We ran r2SCAN+U+rVV10 on Ni<sub>2</sub>SiO<sub>4</sub> (Pnma, #62) and found that its maximum local magnetic moment is 1.72 Bohr magnetons, its saturation magnetization is 0.00 T and its energetic preference for ferromagnetism over the lowest-lying alternative ordering is -5 meV per magnetic atom. As measured, it has an ordered moment of 2.08 μB (for Ni, the larger of two sites' moments, at 2 K, by neutron diffraction, on a powder). When ThVN<sub>2</sub> (Pnma, #62) is calculated with r²SCAN, the maximum local magnetic moment is 1.35 Bohr magnetons, the saturation magnetization is 0.00 T, the absolute value of the spin polarization at E<sub>F</sub> is 0.00 % and the energetic preference for ferromagnetism over the lowest-lying alternative ordering is -98 meV per magnetic atom. We ran r²SCAN on RhGeO<sub>4</sub> (Cmmm, #65) and found that its maximum local magnetic moment is 0.41 Bohr magnetons, its saturation magnetization is 0.00 T, its absolute value of the spin polarization at E<sub>F</sub> is 0.00 % and its energetic preference for ferromagnetism over the lowest-lying alternative ordering is -5 meV per magnetic atom. When EuTcO<sub>3</sub> (Pnma, #62) is calculated with HSE, the maximum local magnetic moment is 6.76 Bohr magnetons and the saturation magnetization is 0.00 T.